With hybrid DFT (HSE06), we obtain for tetragonal Cu1 K1 O1 (space group I4/mmm, no. 139) (+3% biaxial strain parallel to (001), zero out-of-plane strain) a minimum optical phonon frequency ω_min at the Γ point (imaginary modes negative) of 65.64 cm^-1.
Calculations on tetragonal Al1 Ni3 Ti2 (space group P4/mmm, no. 123) with DFT-PBEsol yield a calculated density of 6.522 g/cm³, a ⟨dNN⟩ of 2.535 angstrom, a unit-cell parameter a of 2.904 angstrom, a unit-cell edge length c of 9.021 angstrom and an average Ni-site bond length (8 nearest neighbors) of 2.545 angstrom.
With MACE-MPA-0 (machine-learned potential), we obtain for antiperovskite Sr3SnO (biaxially strained by -1.2% in the (001) plane) a cell volume per atom of 27 Å3/atom.
With DFT (r2SCAN), we obtain for rhombohedral Al3 Hf2 Mo1 (space group R-3m, no. 166) a density of states within about 0.2 eV of the Fermi energy of 0.598 states/eV per atom, a Drude ħω_p (rms average over x, y and z) of 3.881 eV, a basal-plane Drude plasma energy ħω_p of 3.350 eV, a ħω_p,c of 4.771 eV, a direction-averaged ρλ of 14.45 10⁻¹⁶ Ω m² and a product of resistivity and electron mean free path in the ab plane of 18.22 10⁻¹⁶ Ω m².
With SG4, we obtain for YSO (space group Cmce) a directionally averaged hole effective mass (harmonic mean) of 0.584 m0.
Calculations on Ga2S3 (space group I41md) with DFT (r2SCAN) yield a cell volume per atom of 24 Å3/atom. Experiment gives Ga2S3 (Cc) a volume of 21.34 Å³/atom (294 K, diffraction).
Calculations on tetragonal Au1 O2 Y2 (space group I4/mmm, no. 139) with MACE-MPA-0 (machine-learned potential) yield an elastic tensor component C44 of 3.53 GPa, a Hill-averaged Poisson ratio of 0.381, an isotropic aggregate VP of 3.758 km s⁻¹, a transverse elastic wave velocity in the polycrystal of 1.647 km s⁻¹ and an elastic-constant Debye temperature TD of 209.0 K.
Calculations on tetragonal Ir1 Mo2 Si3 (space group P4/mmm, no. 123) with AM05 yield a cell volume per atom of 13 Å3/atom.
With DFT-PBEsol, we obtain for tetragonal Ga1 Ge1 Mn1 (space group P4/nmm, no. 129) (-3.6% biaxial strain parallel to (100), zero out-of-plane strain) a density of states within about 0.2 eV of the Fermi energy of 0.601 states/eV per atom, a spin polarisation of the electronic states near the Fermi level of -64.12 %, a largest local magnetic moment (spin contribution) of 1.595 Bohr magnetons, a strain energy of 39.37 meV per atom and a direction-averaged in-plane stress σip (positive for tension) of -13.76 GPa. As measured, unstrained Ga1 Ge1 Mn1 (Cu2Sb type, P4/nmm) has an ordered moment of 1.66 μB (for Mn, M(I) site).
With DFT (r2SCAN), we obtain for BaCa4Cd (space group P4/mmm) (-1.5% biaxial strain in the (001) plane) a cell volume per atom of 41 Å3/atom.
Calculations on monoclinic ordered Mg0.2Zn0.8Se0.6Te0.4 (space group Cm, no. 8) (biaxially strained by +1% in the (001) plane) with DFT (r2SCAN) (remark: without LO-TO splitting) yield a top zone-centre optical mode of 289 cm^-1.
Calculations on cubic As1 Si1 V6 (space group Pm-3, no. 200) with PBEsol+DMFT yield a calculated E_gap of 0.0 eV.
With PET-OMat-S (machine-learned potential), we obtain for Al2PSb (space group P3m1) (+1.5% uniaxial strain along [11-20]) a strain energy of 1.385 meV per atom and a uniaxial stress (tension positive) of 1.193 GPa.
With DFT (r2SCAN), we obtain for rhombohedral As3 Bi1 Ga1 In3 (space group R3m, no. 160) an E_form of -0.3 eV per atom.
Calculations on monoclinic Ag2 O4 Rb2 Th1 (space group C2/m, no. 12) (keeping the Rb2Na2ThO4 lattice) with mBEEF yield a calculated lowest direct bandgap of 1.978 eV.
Calculations on trigonal Ag2 Cu3 Ni1 (space group P-3m1, no. 164) with rev-vdW-DF2 (remark: doubtful: it includes the strain energy of another functional's geometry) yield an E_form of 0.1 eV per atom.
Calculations on β1-Cu3Al (space group Fm-3m, no. 225) with DFT-PBEsol yield a density of states within about 0.2 eV of the Fermi energy of 0.266 states/eV per atom and a Fermi velocity averaged over the Fermi surface of 11.75 10⁵ m/s.
With sX-LDA, we obtain for orthorhombic ordered GaP0.75As0.25 (space group Pmm2, no. 25) a calculated E_gap of 1.7 eV. In experiments on GaP0.75As0.25 (alloy, F-43m), the band gap is 2.12 eV (300 K, indirect, single-crystal epitaxial film, optical measurement).
Calculations on β-TeO3 (biaxially strained by -0.8% in the (10-10) plane) with rMS-RPBEl yield a calculated lowest direct bandgap of 1.501 eV.
Calculations on tetragonal Ir1 Pt4 (space group I4/m, no. 87) (+1% [110] uniaxial strain) with MACE-MPA-0 (machine-learned potential) yield a minimum optical phonon frequency ω_min at the Γ point (imaginary modes negative) of 84.60 cm^-1.
Calculations on monoclinic Al4 As3 B1 N1 P1 (space group Cm, no. 8) with TASK yield a conduction-band effective mass of 0.46 m0.
With DFT (r2SCAN), we obtain for tetragonal O1 P1 Ti1 Y1 (space group P4/nmm, no. 129) (keeping the YRuPO lattice) an electrical resistivity at 300 K of 48 μΩ cm.
With MS1, we obtain for monoclinic O2 Ru2 S4 Sr1 (space group C2, no. 5) (biaxially strained by +1% in the (001) plane) a density of states within about 0.2 eV of the Fermi energy of 0.464 states/eV per atom.
Calculations on tetragonal Pb1 Se2 Sn1 (space group P4/mmm, no. 123) (biaxially strained by +1.6% in the (001) plane) with DFT-PBEsol yield a minimum optical phonon frequency ω_min at the Γ point (imaginary modes negative) of -50.33 cm^-1.
Calculations on rhombohedral S5 Se1 Te1 Zn7 (space group R3m, no. 160) with MACE-MPA-0 (machine-learned potential) (remark: without LO-TO splitting) yield a top zone-centre optical mode of 261 cm^-1.
Calculations on monoclinic ordered Ga0.2In0.8As (space group Cm, no. 8) with DFT-PBEsol yield a largest normal-mode wavenumber at the simulation cell's Brillouin-zone center of 242.7 cm^-1.
Calculations on tetragonal K1 Li2 P1 S4 (space group I-42m, no. 121) with r²SCAN+D4 yield a conduction-band effective mass of 0.61 m0.
Calculations on trigonal Cs1 I1 O6 Pb1 (space group P312, no. 149) (P = 20 GPa) with DFT-PBEsol (remark: without LO-TO splitting) yield a top zone-centre optical mode of 722 cm^-1.
With TPSS, we obtain for monoclinic Ba1 Sn2 Te3 (space group C2/c, no. 15) (remark: doubtful: it includes the strain energy of another functional's geometry) an E_form of -0.7 eV per atom.
Calculations on ZnAlAsS (space group R3m) (+1% biaxial strain in the (10-10) plane) with DFT (r2SCAN) yield a cell volume per atom of 22 Å3/atom.
Calculations on tetragonal Au1 In2 Ti1 (space group P4/mmm, no. 123) (-1.2% [001] uniaxial strain) with DFT-PBEsol yield a density of states within about 0.2 eV of the Fermi energy of 0.529 states/eV per atom, a Fermi velocity averaged over the Fermi surface of 4.395 10⁵ m/s, a strain energy of 0.824 meV per atom and a uniaxial stress (tension positive) of -1.266 GPa.
With DFT-PBEsol, we obtain for monoclinic In1 Li5 O4 (space group C2/m, no. 12) a calculated lowest direct bandgap of 2.456 eV.